DFT results

Task: estimate the LDA result for the pyrite-type PtSb$_{2}$(001) surface (6.5 Å thick).
Answer: electron affinity 4.73 eV

Q: What does PBEsol give for C substituting for P in BaMn2P2 (I4/mmm) (1 in 10)?
A: The density of states within about 0.4 eV of the Fermi level is 0.744 states/eV per atom, the spin polarisation near the Fermi level is -34.63 %, the net spin moment of the cell is 12.29 μB and the largest spin moment on one atom is 1.254 μB.

Measurements on Mn3Pt (Pm-3m) find a volume of 14.08 Å³/atom (diffraction).
Task: estimate the PBEsol result for Mn$_{3}$Pt intermetallic (P6$_{3}$/mmc).
Answer: volume 11.5 Å³/atom

Q: What does r²SCAN give for the Cs$_{2}$TiBrICl$_{4}$(100) surface (I4mm) (7.4 Å thick)?
A: The ionization potential is 6.55 eV.

Task: estimate the PBEsol+D3(BJ) result for the Li$_{2}$ClF(110) surface (P4/mmm) (4.8 Å thick) (remark: doubtful: the cells may differ in a second way, such as a distortion that only some of them made, so their differences needn't come from the stated change).
Answer: ionization potential 7.76 eV

Q: What does PBE give for the neutral point defect V$_\text{Hf}$ in C11b HfPd$_{2}$ (biaxial ε$_{∥}$ = +2.4% on (001), 27 atoms/cell)?
A: The density of states within about 0.4 eV of the Fermi level is 0.619 states/eV per atom.

Task: estimate the LDA result for the (110) surface plane of vanadium platinum silicide VPtSi (F$\bar{4}$3m) (4.1 Å thick) (remark: doubtful: it includes the strain energy of another functional's geometry).
Answer: surface energy 2.23 J/m2

Task: estimate the PBE result for the point defect Sn$_\text{Al}$ (site 2 of 2) in indium gallium aluminum nitride InGa$_{2}$Al$_{5}$N$_{8}$ (P$\bar{4}$2m) (sublattice concentration 1/10).
Answer: substitution energy 4.89 eV

Task: estimate the r²SCAN result for the rocksalt ScN(110) surface (Fm$\bar{3}$m) (16.0 Å thick).
Answer: ionization potential 3.45 eV

In experiments on Te (P3121), the electron affinity is 4.6 eV.
Q: What does r²SCAN give for the trigonal Te(0001) surface (P3$_{1}$21) (5.9 Å thick)?
A: The electron affinity is 5.52 eV.

Task: estimate the LDA result for the GeSi$_{2}$C$_{2}$Sn(11$\bar{2}$0) surface (P3m1) (5.2 Å thick).
Answer: electron affinity 4.68 eV

Q: What does LAK give for the TiGe$_{2}$O$_{6}$(001) surface (C2) (5.8 Å thick)?
A: The ionization potential is 7.50 eV.

Task: estimate the PBE result for the SnSiC$_{2}$(11$\bar{2}$0) surface (P6$_{3}$mc) (8.4 Å thick).
Answer: electron affinity 4.30 eV

Q: What does PBE give for a (010)-oriented film of CoFe intermetallic (film thickness ~12 Å, {110}-oriented with respect to the parent cubic axes)?
A: The magnetic moment is 2.19 μB/atom.

Task: estimate the PBE result for the (101) surface plane of Zr$_{2}$Al intermetallic (I4/mcm) (8.5 Å thick).
Answer: surface energy 1.65 J/m2

Task: estimate the PBEsol result for the (001) surface of Cu (Fm-3m) (10.7 Å film).
Answer: mean distance to the nearest neighbour 2.509 Å, distance between the film's outermost nuclei 8.888 Å and shortest distance between two atoms 2.498 Å

Task: estimate the PBE+D3(BJ) result for an ultrathin sheet of In$_{2}$TeSe (Cm) (1-layer slab) (remark: doubtful).
Answer: ionization potential 5.60 eV

Q: What does LDA give for the Si$_{3}$C$_{2}$Ge(11$\bar{2}$0) surface (P3m1) (9.8 Å thick) (remark: doubtful: it includes the strain energy of another functional's geometry)?
A: The surface energy is 0.97 J/m2.

Task: estimate the r²SCAN result for the zirconium titanium niobium nitride ZrTiNbN$_{3}$ (Imm2).
Answer: density of states within about 0.4 eV of the Fermi level 0.393 states/eV per atom

Q: What does PBEsol give for the (110) surface of MnNi2Al (Fm-3m) (8.1 Å film)?
A: The magnetic moment is 1.02 μB/atom.

Q: What does PBEsol give for the (100) surface plane of cobalt palladium germanide CoPdGe$_{2}$ (P2$_{1}$) (14.3 Å thick)?
A: The work function is 4.73 eV.

Task: estimate the PBE+rVV10L result for the point defect S$_\text{N}$ in rocksalt TiN (sublattice concentration 1/16).
Answer: density of states within about 0.4 eV of the Fermi level 0.414 states/eV per atom

Task: estimate the PBEsol result for the (010) surface plane of FeCoNi intermetallic (Imm2) (7.0 Å thick).
Answer: mean distance to the nearest neighbour 2.429 Å, distance between the film's outermost nuclei 5.229 Å and shortest distance between two atoms 2.414 Å

In experiments on undoped SiC (4-layer polytype, P63mc), the band gap is 3.27 eV (optical).
Task: estimate the PBE+D3(BJ) result for B substituting for C (site 1 of 2) in 4H-SiC (P63mc) (1 in 16).
Answer: calculated widest gap near the Fermi level 1.526 eV and calculated gap between filled and empty levels 0.000 eV